Crystal, Space group, System, Functional, Remark, Result, expt.
B20 RuGe, -, "(001) facet, 7.2 Å film", hybrid DFT (HSE06), -, calculated band gap 0.0 eV, "bulk RuGe (B20 cubic, P213): band gap = 0.15 eV (ceramic, electrical resistivity)"
MgSiSb2, Pna21, "(010) facet, 9.0 Å film", DFT-PBE, -, avg. NN distance r_NN 2.629 Å; height difference between the highest and lowest nuclei in the film 7.899 Å; minimum interatomic distance 2.487 Å, -
HfZr3N4, Cmmm, -, DFT (r2SCAN), -, density of electronic states g(E) within roughly 0.4 eV on either side of the Fermi level 0.320 states/eV per atom, -
RuNiSi4, P4/mmm, -, DFT-PBEsol, -, density of electronic states g(E) within roughly 0.2 eV on either side of the Fermi level 0.353 states/eV per atom, -
CsRbMg2Br3I3, P-6m2, -, BLYP+D3, -, bulk modulus K 20 GPa, -
Fe3PtPdNi, Amm2, "iron-site ruthenium (next to 4 Fe, 2 Ni, 2 Pd and 4 Pt), 1 in 18", DFT-PBEsol, -, unit-cell parameter a 3.707 Å; cell length b 3.698 Å; unit-cell parameter c 11.00 Å; average bond length at the dopant site (12 nearest neighbors) 2.633 Å; change in cell volume per atom 0.551 %, -
wurtzite BP, -, "(10-10) facet, 13.8 Å film", DFT (r2SCAN), doubtful: it includes the strain energy of another functional's geometry, surface energy 1.6 J m-2, -
Hf3O8, Cmmm, "(010) facet, 5.6 Å film", DFT-PBE, -, work function φ 6.6 eV, -
CdZn3S2Se2, Cmm2, "neutral Zn vacancy (site 2 of 2), 32-atom cell, from the pure elements", RPBE, doubtful: it includes the strain energy of another functional's geometry, formation energy 2.9 eV, -
La2Sb, I4/mmm, "(100) surface, 7.0 Å film", revPBE, -, calculated band gap 0.0 eV, "bulk La2Sb (I4/mmm): band gap = 0 eV (a metal, no gap)"
diamond (C), -, "(111) facet, 8.2 Å film, hydrogen-capped", hybrid DFT (HSE06), -, conduction band minimum below the vacuum level 0.8 eV, -
SnS2, Fd-3m, "(001) facet, 5.3 Å film", DFT-PBE, -, ionization potential 5.9 eV, "SnS2 (2H polytype, hexagonal layered, P-3m1): ionisation energy = 6.44 eV (single crystal, (001) face, 300 K, XPS valence band and secondary electron cut-off)"
HfTi3O8, I-42m, -, DFT-PBEsol, -, formation energy per atom -3.1 eV/atom, -
zinc-blende SiGe, F-43m, "neutral Ge vacancy, 32-atom cell", DFT-PBE, "doubtful: the moment doesn't fit the electron count, so bands are partly filled on this k-mesh", calculated HOMO-LUMO gap 0.000 eV, -
Ta2O5, C2/m, "(001) facet, 13.8 Å film", LAK, -, conduction band minimum below the vacuum level 3.9 eV, Ta2O5 (phase not stated): electron affinity = 3.3 eV
HfSiO4, Cmmm, "(010) facet, 9.8 Å film", DFT (LDA), doubtful: it includes the strain energy of another functional's geometry, surface energy 1.8 J m-2, -